First-principles data

Formula & Space group & System & Method & Result & expt. \\
\hline
trigonal BaZn$_{2}$As$_{2}$ & P$\bar{3}$m1 & (0001) in-plane biaxial strain of +1% & r2SCAN-L & calculated E$_{g}$^dir 0.383 eV & - \\
tetragonal SrCu$_{2}$O$_{2}$ & I4$_{1}$/amd & +1.5% axial strain in the [110] direction & HSE06 & calculated band gap 3.23 eV & SrCu2O2 (I41/amd): band gap 3.2 eV (p-type) \\
tetragonal SiO$_{2}$ & I4$_{1}$/amd & - & HSE06 & calculated E$_{g}$^dir 7.478 eV & SiO2 (P42/mnm): optical gap 8.75 eV (single crystal, 290 K, optical absorption threshold) \\
tetragonal Hf$_{6}$VCrMn$_{8}$ & I4/mmm & - & PET-OMat-S (machine-learned potential) & frequency of the lowest Γ-point optical mode (negative values denote imaginary frequencies) 48.37 cm-1 & - \\